Simulation summary

Compound	Space group	Case	Theory	Remark	Result	measured
ZrIn2	I41/amd	-	HSE	doubtful: it includes the strain energy of another functional's geometry	ΔH$_f$ -0.38 eV per atom	formation enthalpy -114.6 kJ/mol (298 K, drop solution calorimetry in liquid aluminium)
ordered Ni$_2$AlSi$_{2.5}$Ge$_{0.5}$	P1, triclinic	-	HSE	-	ΔH$_f$ -0.43 eV per atom	-
TaRuRh$_2$	Cmcm, orthorhombic	-	MACE-MPA-0 (machine-learned potential)	-	mean atomic volume 14.8 Å^3/atom	-
Cd2HgTe3	-	(010) film, about 14 Å thick ({110} on the underlying cubic axes), with S for the outermost Te	r²SCAN	-	VBM depth below vacuum 5.39 eV	-